DFT results

We ran PBEsol on the AlTaO4(001) surface in P2/c (thickness t = 7.3 Å) and found that its calculated smallest direct gap is 2.963 eV.
We ran HSE06@PBE on the GaAl2AsSb2(11-20) surface in P3m1 (thickness t = 6.4 Å) and found that its calculated smallest direct gap is 0.867 eV.
When ordered Hf0.5Zr0.5O2 in P2_1/m is calculated with PBE, the calculated smallest direct gap is 4.413 eV.
When AlNbO4 in Pbcn is calculated with PBE0, the calculated smallest direct gap is 5.103 eV.
When the (001) surface of rock-salt SnTe in Fm-3m (18.9 Å film) is calculated with HSEsol (remark: doubtful: the step to a band edge, which was taken from another method's bands, may not hold here), the calculated smallest direct gap is 0.447 eV. In experiments on bulk SnTe (Fm-3m), the band gap is 0.2 eV.
We ran r2SCAN on a sheet of 4H-SnS2 in P6_3mc (2L) and found that its calculated smallest direct gap is 1.988 eV. As measured, bulk SnS2 (CdI2 type (C6), P-3m1) has a smallest direct gap of 2.88 eV (direct transition, optical absorption).
When the (110) surface of chalcopyrite MgSiN2 in I-42d (11.4 Å film) is calculated with HSE06@PBE, the calculated smallest direct gap is 4.176 eV. Experiment gives MgSiN2 (Pna21) a smallest direct gap of 6.35 eV (film, optical transmittance).
When a (100) film of ordered Ga0.8Al0.2P (slab thickness ca. 9 Å, Miller indices {310} in the underlying cubic lattice, B substitution at the outermost Ga positions) is calculated with PBE0@PBE, the calculated smallest direct gap is 2.268 eV.